Computed values

In experiments on unstrained Zr5Te4 (I4/m), the volume is 24.74 Å³/atom (293 K, diffraction). Within CHGNet 0.3.0 (machine-learned potential), Zr5Te4 in I4/m (-3% biaxial strain in the (001) plane) is found to have a volume of 25.2 Å^3/atom. Within DFT (r2SCAN), Al$_{5}$AgW$_{2}$Nb in No. 5 ((100)-plane biaxial strain: +0.5%) is found to have a volume of 16.0 Å^3/atom. In the lab, PuMn2 (Fd-3m) shows a volume of 16.14 Å³/atom (diffraction). Within DFT-LDA, PuMn2 in P63/mmc (remark: doubtful) is found to have a volume of 13.5 Å^3/atom. Na2SnBr4 in Cmmm was studied in PET-OMat-S (machine-learned potential), where its G$_{Hill}$ equals 6.99 GPa, its Young's modulus E in the Hill approximation equals 17.37 GPa, its polycrystalline Poisson's ratio ν (Hill average) equals 0.242, its polycrystalline longitudinal sound velocity equals 2.419 km/s, its transverse wave speed c$_{T}$ in a polycrystalline solid equals 1.411 km/s and its Debye characteristic temperature from elastic data equals 145.7 K. Within hybrid DFT (HSE06), Cd$_{6}$MgS$_{7}$ in No. 160 ((0001)-plane biaxial strain: +1.5%) is found to have a lattice constant a of 4.209 Å, a c-axis length of 69.89 Å, a theoretical density of 4.289 g/cm3, an average nearest-neighbor distance ⟨d$_{NN}$⟩ of 2.541 Å, a minimum distance from Cd to its nearest neighbors of 2.556 Å and a distance from cadmium to the furthest atom in its first coordination sphere of 2.563 Å. Within DFT (r2SCAN), In$_{4}$ZnP$_{4}$Te in No. 160 is found to have a directional harmonic mean hole mass ⟨1/m$_{h}$*⟩⁻¹ of 0.202 mₑ. Sn$_{2}$RuZr$_{4}$Hf$_{2}$ in No. 38 was studied in MS-PBEl, where its volume equals 21.4 Å^3/atom. FeCo4Pt in F-43m was studied in DFT (PBEsol), where its theoretical density equals 11.57 g/cm3, its average nearest-neighbor distance ⟨d$_{NN}$⟩ equals 2.444 Å, its lattice constant a equals 6.537 Å and its mean distance between the iron site and the 16 closest atoms equals 2.740 Å.